At the DFT-r2SCAN level, UIrZn (P-62m) shows an energy of formation of -0.54 eV per atom.
At the r2SCAN+D3 level, rhombohedral GaCd$_{3}$SbTe$_{3}$ (R3m) shows a calculated band gap of 0.38 eV.
At the DFT-HSE06 level, CsAuO2 (Cmcm) shows a calculated band gap of 3.31 eV.
According to DFT-PBE, Ba2Cr2Se3S (Pm) has a largest atomic moment of 2.96 μB, a magnetisation of 0.00 T and a lead of parallel spins over the best other order of -294 meV per magnetic atom.
At the DFT-r2SCAN level, orthorhombic CrMnRbS$_{2}$ (Cmme) shows an energy of formation of -1.09 eV per atom.
According to r2SCAN+U+rVV10, orthorhombic U$_{6}$FePbO$_{16}$ (Immm) has an energy of formation of -3.25 eV per atom.
According to DFT-r2SCAN, monoclinic RuBaKO$_{4}$ (C2/m) has a lead of parallel spins over the best other order of -111 meV per magnetic atom.
At the DFT-HSE06 level, InTe-I shows a volume of 33.1 Å³ per atom. In experiments on InTe (Fm-3m), the volume is 29.22 Å³/atom (diffraction).